tetragonal In3PAs2 in I-4m2 by GFN1-xTB (tight binding) -> mean atomic volume 27.5 Å³/atom
K2ZrWO6 in P4/mmm by PET-MAD-S 1.6 (machine-learned potential) -> softest optical mode frequency at q = 0 (negative if unstable) -247.2 cm⁻¹
A15 SnTa3 by PET-OMAD-S (machine-learned potential) -> mean atomic volume 18.1 Å³/atom [experimental value: volume 18.36 Å³/atom (diffraction)]
orthorhombic SnGe2SiO8 in Immm by PBE (remark: doubtful: it includes the strain energy of another functional's geometry) -> heat of formation -1.65 eV/atom
orthorhombic silver chromium oxide AgCr5O8 in Pmna by r2SCAN -> magnetization M 1.07 μ_B/atom
hexagonal magnesium silver antimonide Mg14AgSb in P-6m2 by TPSS -> DOS near EF (about ±0.4 eV) 0.382 states/eV per atom
orthorhombic magnesium tin zinc oxide MgSn2ZnO4 in Pmmm by r2SCAN+rVV10 -> DOS near EF (about ±0.2 eV) 0.265 states/eV per atom
Pt2Ni2GeSi3 in Pm, +2.4% uniaxial strain along [001] by PBE -> DOS near EF (about ±0.2 eV) 0.292 states/eV per atom, elastic strain energy 4.090 meV atom⁻¹, uniaxial stress (tension positive) 3.815 GPa
ZnH2O2, 2D sheet by HSE06@PBE -> calculated energy band gap 4.26 eV
TlCl in Pm-3m by PBE -> aggregate shear-wave velocity VS 1.091 km s⁻¹, θD^el 118.0 K [experimental value: transverse speed of sound 1.147 km/s (CsCl type, 300 K, Hill average from single-crystal constants, ultrasonic pulse), Debye temperature 126 K (cubic, single crystal)]
orthorhombic lanthanum molybdenum antimonide LaMoSb3 in Pbcm by SevenNet-l3i5 (machine-learned potential) -> mean atomic volume 26.1 Å³/atom
LaCu in Pm-3m, on the lattice of LaAg by PET-OMAD-S (machine-learned potential) -> Hill-averaged shear modulus GH 11.37 GPa, Hill-averaged Young's modulus 30.78 GPa, elastic stiffness constant C11 53.23 GPa, elastic stiffness constant C12 25.79 GPa, elastic stiffness constant C44 10.03 GPa, νH 0.353